First-principles data

palmierite-type Nb$_{2}$Ba$_{3}$O$_{8}$ (pressurized to 1.5 GPa) was studied in SevenNet-l3i5 (machine-learned potential), where its volume equals 17.8 Å³/atom. Experimentally, Nb2Ba3O8 (R-3m) at ambient pressure has a volume of 17.29 Å³/atom (diffraction). Within DFT-HSE06, SnMgAs$_{2}$O$_{8}$ (C2/m, No. 12) is found to have a volume of 12.4 Å³/atom. Within DFT (LDA), the titanium vanadium silicide Ti$_{2}$VSi$_{3}$ (Amm2, No. 38) (ε$_{biax}$ = +1% in the (010) plane) is found to have a volume of 13.5 Å³/atom. C$_{18}$H$_{10}$Cl$_{2}$O$_{2}$S$_{2}$ (P$\bar{1}$, No. 2) (pressurized to 4 GPa) was studied in r2SCAN+D4, where its volume equals 9.4 Å³/atom. As measured, C18H10Cl2O2S2 (P-1) at ambient pressure has a volume of 11.20 Å³/atom (130 K, diffraction).